Simulation summary

crystal; symmetry; system; method; remark; result; lab value
lonsdaleite Ge; -; neutral interstitial germanium, supercell size: 48 atoms, reference: pure elements; Tersoff (force field); -; energy of formation 3.90 eV; -
Al2O3; R-3; -; HSE06@PBE; -; calculated band gap 7.62 eV; Al2O3 (α, R-3c): band gap = 8.8 eV (direct)
3R-MoS2; R3m; two-dimensional crystal, 1 monolayer; LDA; -; direction-averaged hole mass mh (harmonic mean) 0.566 m0; -
Ca2F3Cl; R3m; (11-20) surface, 5.9 Å film; WC; -; electron affinity 0.81 eV; -
GaSb; -; -; r²SCAN; doubtful: the gap is so narrow that the bands may be crossed or inverted; calculated Eg^dir 0.108 eV; band gap = 0.8 eV (80 K, optical absorption edge)
Hf4Zr6AlVN12; C2; -; HSE; -; calculated band gap 0.00 eV; -
ZrSi2-type HfGe2; -; (001) slab, 9.3 Å slab; r²SCAN; doubtful: it includes the strain energy of another functional's geometry; γ_surf 1.19 J/m2; -
AuBeSb; Cmc21; mercury incorporated on the gold sublattice, 1-in-8 replacement; GGA-PBEsol; -; electronic density of states near the Fermi level (within about 0.4 eV) 0.220 states/eV per atom; -